Simulation summary

| formula | space group | case | theory | average volume per atom [Å^3/atom] | experiment |
|---|---|---|---|---|---|
| HgBH₅ | C2/c | - | HSE06 hybrid DFT | 10.9 | - |
| Ta₄MoTe₁₀ (tantalum molybdenum telluride) | R3m | - | r²SCAN+rVV10 | 26.9 | - |
| tetragonal SrHfO3 | I4/mcm | +0.75% uniaxial strain along [110] | DFT-LDA | 13.2 | - |
| V₂RhNi intermetallic | P4/mmm | - | PET-OMat-S (machine-learned potential) | 12.9 | - |
| LuInOSe₂ | P4/nmm | - | DFT (PBEsol) | 20.3 | - |
| Lu2TaN3O | Immm | - | BEEF-vdW | 13.6 | - |
| Ca3SiO5 | I4/mcm | - | r2SCAN meta-GGA | 12.2 | Ca3SiO5 (Cm): volume 13.36 Å³/atom (diffraction) |
| CsIrS₂ (cesium iridium sulfide) | R3m | - | optB88-vdW | 22.8 | - |
| Ga₅InN₆ (gallium indium nitride) | Pmm2 | - | PET-OMat-S (machine-learned potential) | 12.4 | - |
| BaSrAgBi intermetallic | F4̄3m | -1% equibiaxial strain in (111) | LAK | 36.8 | - |
| ScHf₂VC₄ (scandium hafnium vanadium carbide) | P2/m | -3% equibiaxial strain in (010) | r2SCAN meta-GGA | 11.0 | - |
| monoclinic CBr₄ | - | under an applied pressure of 2 GPa | r²SCAN+rVV10 | 25.5 | CBr4 (C2/c) at ambient pressure: volume 31.88 Å³/atom (diffraction) |
| BaRhO₆I | P312 | - | CHGNet 0.3.0 (machine-learned potential) | 15.9 | - |
| MoCr₄Mg intermetallic | F4̄3m | - | r²SCAN+rVV10 | 13.0 | - |
| YPdCd intermetallic | P6̄2m | - | DFT (PBEsol) | 20.9 | - |
| Sr₆TeS₄Se | C2/m | under an applied pressure of 0.5 GPa | PET-OMat-S (machine-learned potential) | 29.8 | - |
| HfCo₆Ge₆ (hafnium cobalt germanide) | P6/mmm | -0.8% equibiaxial strain in (101̄0) | PET-MAD-S 1.6 (machine-learned potential) | 12.6 | - |
| TiMo₂SnS₈ (titanium molybdenum tin sulfide) | P2/m | under an applied pressure of 4 GPa | DFT-LDA | 16.8 | - |
| HfPt₆Ag intermetallic | Cmmm | Cmmm configuration | r2SCAN meta-GGA | 15.9 | - |
| Mg₂V₃O₈ (magnesium vanadium oxide) | C2/m | +3% equibiaxial strain in (001) | HSE06 hybrid DFT | 10.6 | - |
| B2 WMo | - | - | DFT-LDA | 15.2 | - |
| In₂SnGeGa₂Se₆ | Amm2 | - | DFT (PBEsol) | 23.1 | - |
| NiPdZn10 | Imm2 | +0.75% uniaxial strain along [010] | MACE-MPA-0 (machine-learned potential) | 14.0 | - |
| In₂Ga₃AlAs₆ (indium gallium aluminum arsenide) | P1 | - | PET-OMat-S (machine-learned potential) | 25.6 | - |